Calculated properties

[r2SCAN+rVV10] trigonal I2La2Po (space group P-3m1, trigonal): volume per atom = 39.8 Å³/atom
[PBE] hexagonal platinum silicide Pt2Si (space group P-62m, hexagonal): volume per atom = 14.9 Å³/atom; vs measured: Pt2Si (I4/mmm): volume = 15.49 Å³/atom (diffraction)
[r²SCAN] Np2Ir3Pb (space group P63/mmc): volume per atom = 19.9 Å³/atom
[HSE06] cubic Sr2HgSn intermetallic (space group Fm-3m, cubic): volume per atom = 33.1 Å³/atom
[PBE] LaZr2Zn6 (space group P6/mmm): volume per atom = 19.4 Å³/atom
[r2SCAN+rVV10] trigonal Ba6Cl7Cs3Ge2 (space group P-31m, trigonal): volume per atom = 37.8 Å³/atom
[r²SCAN] orthorhombic vanadium cobalt boride VCoB2 (space group Pnma, orthorhombic): volume per atom = 8.6 Å³/atom
[r²SCAN] orthorhombic cerium molybdenum silicide CeMoSi (space group Pmmn, orthorhombic): volume per atom = 20.7 Å³/atom